PET-OMat-S (machine-learned potential) run on ordered Ga0.5Al0.5As0.5Sb0.5 (R3m), +1% uniaxial strain parallel to [0001] finished: mean atomic volume = 26.8 Å³/atom
GFN1-xTB (tight binding) run on CaGa4O7 (C2/c), -3% uniaxial strain along [001] finished: mean atomic volume = 13.1 Å³/atom [observed: unstrained CaGa4O7 (C2/c): volume = 13.36 Å³/atom (diffraction)]
GGA-PBEsol run on BiSc6InN8 (C2/m) finished: average distance from the Bi site to its 6 nearest neighbors = 2.365 angstrom
PET-OMat-S (machine-learned potential) run on ordered In0.5Al0.5P0.5As0.5 (Pmm2), (001) plane strained biaxially by +3%, remaining dimensions unchanged finished: strain energy per atom = 18.49 meV/atom, average in-plane stress (tensile positive) = 3.737 GPa
GGA-PBE run on K2PbSnICl5 (Pmmm) finished: ΔE_f = -1.31 eV atom⁻¹
GGA-PBEsol run on R8 Ge (R-3) finished: density = 5.858 g/cc, mean NN distance = 2.485 angstrom, lattice parameter along the a axis = 9.864 angstrom, unit cell dimension c = 5.864 angstrom, minimum nearest-neighbour distance for Ge = 2.485 angstrom [observed: Ge (fcc, Fd-3m): density = 5.32 g/cm³ (293 K)]
GGA-PBE run on Hf4CO3 (Pmmm) finished: mean atomic volume = 12.1 Å³/atom
r2SCAN+rVV10 run on PtReSe4 (P3m1), pressurized to 4.5 GPa finished: D(E) averaged from about 0.2 eV below to about 0.2 eV above E_F = 0.532 states/eV per atom, near-E_F spin polarization = 60.68 %, largest local spin magnetic moment μ_spin = 1.022 μB